compound, space group, theory, result, experiment
NbTaC2, R-3m, DFT (PBEsol), frequency of the lowest Γ-point optical mode (negative values denote imaginary frequencies) 106.8 cm-1, -
orthorhombic SrPbTi2O6 (strontium lead titanium oxide), No. 25, DFT (PBE), static k value 25.6, "SrPbTi2O6 (alloy, P4mm): static permittivity = 813 (298 K, dielectric measurement at 100 Hz)"